Computed values

With r²SCAN, we obtain for Sc₄B (R-3m) a theoretical density of 3.09 g cm⁻³, an energy of cohesion of 4.67 eV/atom and a DOS at the Fermi level of 0.906 per eV per atom.
With r²SCAN, we obtain for La3Nb2Ge2 (Cmcm) an atomic volume of 26.5 Å³/atom.
With r2SCAN+rVV10, we obtain for GeV2S5 (C2) a net spin moment of 0.00 μB per atom.
With HSE, we obtain for Fe3O2F5 (P21/c) a largest local moment of 4.04 μ_B, a net magnetization of 0.00 T and an energy by which FM order is favored over the best competing order of -172 meV per magnetic atom.
With r2SCAN+rVV10, we obtain for Nb₃O₂Br₂F₉(01-2) (P-1) (remark: perhaps lowered by a distortion) a surface formation energy of 0.20 J m-2.
With r²SCAN, we obtain for Co₄Ni₇PtH (P4/mmm) a modulus of rigidity (G) of 100 GPa and an E of 261 GPa.
Calculations on W₂FeSn (I4/mmm) with r²SCAN (remark: the magnetic order is undecided) yield a largest local moment of 2.43 μ_B, a net magnetization of 0.39 T, a magnitude of the spin polarisation of the Fermi-level density of states of 1 % and an energy by which FM order is favored over the best competing order of 1 meV per magnetic atom.
Calculations on Li2Ni5MnO8 (Immm) with r2SCAN+U yield a net spin moment of 0.06 μB per atom.
With r2SCAN+rVV10, we obtain for ZnFeAl2Te6 (P2) a formation energy per atom of -0.35 eV/atom.
With r2SCAN+U, we obtain for Mn₂O₃ (Fdd2) a net spin moment of 1.60 μB per atom.
With r²SCAN, we obtain for Fe₂Rh₃Si (C2/m) a theoretical density of 9.56 g cm⁻³, a formation energy ΔE_cp relative to the most competing phases of 32 meV/atom, an energy of cohesion of 5.51 eV/atom and a DOS at the Fermi level of 0.36 per eV per atom.
Calculations on In₂S₃ (R3m) with r2SCAN+rVV10 yield a net spin moment of 0.00 μB per atom.
Calculations on WMo₂N₆ (Cmcm) with r²SCAN yield a formation energy per atom of -0.40 eV/atom.
Calculations on Al₂Sn₃N₄ (Pm) with r2SCAN+rVV10 yield a theoretical density of 5.67 g cm⁻³, a formation energy ΔE_cp relative to the most competing phases of 191 meV/atom, an energy of cohesion of 4.68 eV/atom and a DOS at the Fermi level of 0.06 per eV per atom.
In the lab, Al2O3 (Pna21) shows a formation enthalpy of -1666.5 kJ/mol (κ, 298 K). In the lab, Al2O3 (phase not stated) shows a cohesive energy of 3076 kJ/mol (298.15 K, enthalpy of atomisation at 298 K). Calculations on κ-Al₂O₃ with the RPA on formation and cohesion (on r2SCAN's orbitals) yield a RPA cohesive energy of 6.15 eV/atom and a formation energy from exact exchange plus RPA correlation (EXX+RPA) of -3.38 eV/atom.
Calculations on AlSiSe (R-3m) with r2SCAN+rVV10 yield a formation energy per atom of -0.57 eV/atom.
In the lab, CoB (Pnma) shows a density of 7.25 g/cm³ (291 K). Calculations on CoB (I41/amd) with r²SCAN yield a theoretical density of 7.55 g cm⁻³, an energy of cohesion of 5.71 eV/atom and a DOS at the Fermi level of 0.379 per eV per atom.
With r2SCAN+rVV10, we obtain for BeGaSiP₃ (P1) a theoretical density of 3.12 g cm⁻³, a formation energy ΔE_cp relative to the most competing phases of 11 meV/atom and an energy of cohesion of 4.19 eV/atom.
With r²SCAN, we obtain for CaBiFeB₂O₇ (Cmm2) (remark: with spin-orbit coupling) a formation energy ΔE_cp relative to the most competing phases of 42 meV/atom.
With r2SCAN+U, we obtain for Na₁₀Cu₆MgO₁₂ (Cm) (remark: the magnetic order is undecided) a largest local moment of 0.63 μ_B, a net magnetization of 0.20 T and an energy by which FM order is favored over the best competing order of 0.4 meV per magnetic atom.
Experiment gives Zn2V2O7 (C2/m) a volume of 12.71 Å³/atom (diffraction). Calculations on Zn₂V₂O₇ (P-1) with r²SCAN yield an atomic volume of 11.6 Å³/atom.
With r2SCAN+U+rVV10, we obtain for Cu₂O(SeO₄) (P4₁2₁2) a maximum altermagnetic splitting ΔE_max of 0.41 eV, an avg. altermagnetic splitting ΔE_avg of 0.065 eV and an energy of the lowest non-altermagnetic order relative to the lowest altermagnetic order of 2.4 meV per magnetic atom.
With r²SCAN, we obtain for In₂W₂O₅ (P-1) an atomic volume of 16.1 Å³/atom.
With the RPA on the volume (on r2SCAN's orbitals), we obtain for CaCo₂AlSi₂ (Cmcm) a volume in the random-phase approximation of 15.16 Å³/atom.